Computed values

Within DFT-PBEsol, 2H-AlN (8 GPa) is found to have a cell length a of 3.077 Å, a c of 4.912 Å, a mass density of 3.379 g cm⁻³, an average nearest-neighbour interatomic distance of 1.868 Å, a smallest first-neighbour distance of nitrogen of 1.868 Å and a d_max from N to its first coordination shell of 1.880 Å. When AlN (P63mc) at ambient pressure is measured, the density is 3.24 g/cm³. When AlN (hP4, P63mc) at ambient pressure is measured, a = 3.11 Å. Within DFT-PBEsol, periclase (MgO) is found to have an average volume per atom of 9.3 Å³ per atom. In the lab, it shows a volume of 9.34 Å³/atom (diffraction). Within PET-OMAD-S (machine-learned potential), rock salt TiN (Fm-3m, #225) (+1.6% [111] uniaxial strain) is found to have an elastic strain energy of 2.595 meV atom⁻¹ and a uniaxial normal stress (compression negative) of 5.550 GPa. Within DFT-PBEsol, zinc blende GaSb is found to have an average volume per atom of 28.5 Å³ per atom. Within DFT-PBEsol, TiNbN2 (P-6m2) is found to have a mass density of 6.940 g cm⁻³, an average nearest-neighbour interatomic distance of 2.164 Å, a cell length a of 2.907 Å, a c of 5.520 Å and an average Nb-site bond length (6 nearest neighbors) of 2.190 Å. Within DFT-HSE06, hexagonal LaCl3 (biaxially strained by -1.5% in the (0001) plane) is found to have a computed band gap of 5.81 eV. Measurements on unstrained LaCl3 (P63/m) find a band gap of 7.0 eV. hexagonal NbB2 (8 GPa) was studied in PET-OMAD-S (machine-learned potential) (remark: without LO-TO splitting), where its top zone-centre optical mode equals 800 cm⁻¹. cubic Ba2MgWSe6 (Fm-3m, #225) was studied in DFT-r2SCAN, where its formation enthalpy equals -1.23 eV atom⁻¹. Within GW (G0W0 from PBE), zinc blende BP (F-43m, #216) (-0.5% [110] uniaxial strain) is found to have a computed minimum direct band gap of 4.248 eV. In the lab, BP (F-43m) shows a smallest direct gap of 4.25 eV (film, photo- and electroreflectance). rhombohedral Y2MgB6 (R-3m, #166) was studied in PET-OMAD-S (machine-learned potential), where its G_H equals 130.5 GPa, its E_VRH equals 303.5 GPa, its maximum zone-centre vibrational frequency of the computational cell equals 683.2 cm⁻¹, its ΔH_mix relative to YB2 (P6/mmm) and MgB2 (P6/mmm) equals 28.69 meV atom⁻¹, its Poisson's ratio (Voigt–Reuss–Hill average) equals 0.163 and its longitudinal wave velocity of the polycrystalline aggregate equals 8.565 km/s. Within PET-OMat-S (machine-learned potential), alpha-quartz SiO2 (P3_121, #152) is found to have an average lattice thermal conductivity at 300 K of 5.593 W/(m K), a lattice thermal conductivity κ_⊥ (normal to c) at 300 K of 4.433 W/(m K), a κ_L,c(300 K) of 7.912 W/(m K) and a κ_l,avg (300 K, no isotope scattering) of 5.605 W/(m K). As measured, SiO2 (P3121) has a thermal conductivity of 7.6 W/(m K) (quartz, 293 K), a thermal conductivity of 6.23 W/(m K) (α-quartz, single crystal, in the basal plane, 323 K) and a thermal conductivity of 12 W/(m K) (α-quartz, along c, 273 K). Within rSCAN, zinc blende ZnSe (F-43m, #216) (remark: without LO-TO splitting) is found to have a top zone-centre optical mode of 208 cm⁻¹. As measured, it has a highest zone-centre phonon of 205 cm⁻¹ (zinc blende, powder, 300 K, Raman scattering). Within DFT-r2SCAN, D022 TaAl3 (remark: doubtful) is found to have an electrical resistivity at 300 K of 23.0 micro-ohm cm. In experiments on it, the resistivity is 141.9 μΩ cm. cubic LaZn (Pm-3m, #221) (biaxially strained by -1.5% in the (110) plane) was studied in revPBE, where its computed band gap equals 0.00 eV. When unstrained LaZn (B2, Pm-3m) is measured, the band gap is 0 eV (a metal, no gap). Within GLLB-SC, trigonal InGaN2 (P3m1, #156) (biaxially strained by +2.4% in the (0001) plane) is found to have a conduction-band effective mass of 0.09 m₀. Within DFT-PBEsol, hexagonal TiB2 is found to have a density of electronic states g(E) within roughly 0.2 eV on either side of the Fermi level of 0.124 states/eV per atom, a direction-averaged Drude plasma frequency of 3.587 eV, a ħω_p,ab of 3.693 eV, a c-axis Drude plasma frequency of 3.365 eV, an orientationally averaged ρλ figure of merit of 22.95 10⁻¹⁶ Ω m² and a ρλ figure of merit for basal-plane transport of 21.08 10⁻¹⁶ Ω m². cubic Sr3CdO4 (Pm-3m, #221) was studied in DFT-PBEsol, where its mass density equals 5.718 g cm⁻³, its average nearest-neighbour interatomic distance equals 2.517 Å, its cell length a equals 5.034 Å, its avg. distance from Cd to its 6 NNs equals 2.517 Å and its avg. distance from Sr to its 6 NNs equals 2.517 Å. Within HSE06@PBE, spinel Mg2SiO4 (5 GPa) is found to have a computed minimum direct band gap of 7.247 eV. In the lab, Mg2SiO4 (forsterite, Pnma) at ambient pressure shows an optical gap of 7.5 eV (single crystal, onset of absorption, possibly excitonic, band gap may be higher, optical transmission). Within PET-OMAD-S (machine-learned potential), θ-Al2Cu (6 GPa) is found to have an elastic constant C44 of 36.63 GPa, a Poisson's ratio (Voigt–Reuss–Hill average) of 0.353, a longitudinal wave velocity of the polycrystalline aggregate of 6.263 km/s, a transverse wave speed c_T in a polycrystalline solid of 2.988 km/s and a θ_D from the mean sound velocity of 417.9 K. As measured, Al2Cu (I4/mcm) at ambient pressure has a Poisson's ratio of 0.34 and a Debye temperature of 402 K (single crystal, from elastic constants, pulse-echo-overlap elastic constants at 4.2 K). Within DFT-PBEsol, fcc Cu is found to have an average volume per atom of 11.3 Å³ per atom. When it is measured, the volume is 11.58 Å³/atom (diffraction). rhombohedral Ga2S3 (R-3c, #167) was studied in rSCAN, where its orientationally averaged effective hole mass (harmonic average) equals 0.568 m₀. Within DFT-PBEsol, KO3Cl phase II is found to have an orientationally averaged effective hole mass (harmonic average) of 2.660 m₀. Within DFT-PBEsol, β-Sn (I41/amd) (+2% biaxial strain in the (001) plane, other dimensions held) is found to have a ρλ figure of merit for basal-plane transport of 7.767 10⁻¹⁶ Ω m², a ρλ product along [001] of 9.568 10⁻¹⁶ Ω m² and an average of the two in-plane principal stresses (tension taken as positive) of 2.445 GPa. Within DFT-PBEsol, BeHgS2 (P3m1) is found to have a θ_D from the mean sound velocity of 277.1 K.